hcp Re: theory against experiment

### Density
| source | value | notes |
|---|---|---|
| DFT (r2SCAN) | 21.04 g/cm³ | calculated |
| DFT-PBE | 20.71 g/cm³ | calculated |
| r2SCAN+rVV10 | 21.19 g/cm³ | calculated |
| DFT-PBEsol | 21.24 g/cm³ | calculated |
| measured | 21 g/cm³ | hex |
| measured | 21.1 g/cm³ | at STP |
| measured | 20.8 g/cm³ | 298 K |

### Poisson's ratio
| source | value | notes |
|---|---|---|
| PET-OMAD-S (machine-learned potential) | 0.325 | calculated |
| DFT (LDA) | 0.295 | calculated |
| DFT-PBE | 0.295 | calculated |
| r2SCAN+D3 | 0.3 | calculated |
| hybrid DFT (HSE06) | 0.294 | calculated |
| DFT (r2SCAN) | 0.299 | calculated |
| vdW-DF3-opt2 | 0.295 | calculated |
| rev-vdW-DF2 | 0.295 | calculated |
| DFT-PBEsol | 0.298 | calculated |
| vdW-DF2 | 0.294 | calculated |
| PET-OMat-S (machine-learned potential) | 0.313 | calculated |
| PBE0 | 0.29 | calculated |
| revPBE | 0.295 | calculated |
| r2SCANh | 0.292 | calculated |
| measured | 0.26 | hexagonal, polycrystal, derived from measured elastic moduli |
| measured | 0.296 | polycrystal, 293 K |

### Thermal expansion at 300 K
| source | value | notes |
|---|---|---|
| PET-OMAD-S (machine-learned potential) | 6.848 10⁻⁶/K | calculated |
| DFT-PBEsol | 5.505 10⁻⁶/K | calculated |
| DFT (r2SCAN) | 5.844 10⁻⁶/K | calculated |
| measured | 6.7 10⁻⁶/K | hcp, 293 K |
| measured | 6.2 10⁻⁶/K | polycrystal, 298 K, CRC Handbook value |